According to r²SCAN0, rhombohedral Cs₂Sn₂O₃ (R-3m) has a calculated band gap Eg of 2.48 eV.
According to PBEsol, tetragonal Zr₂PdGa (P4/mmm) has an incompressibility of 131 GPa.
According to HSE06, beta-iron monoboride has a D(E) averaged from about 0.2 eV below to about 0.2 eV above EF of 0.194 states/eV per atom, a spin polarization P close to the Fermi level of -32.00 % and a largest local spin magnetic moment μ_spin of 3.063 Bohr magnetons. In experiments on it, the ordered moment is 1.1 μB (for Fe, 4 K, magnetisation).
At the r²SCAN+SOC level, rhombohedral ordered Mg₀.₂₅Zn₀.₇₅S₀.₅Te₀.₅ (R3m) shows a directional harmonic mean hole mass ⟨1/mh*⟩⁻¹ of 0.312 mₑ.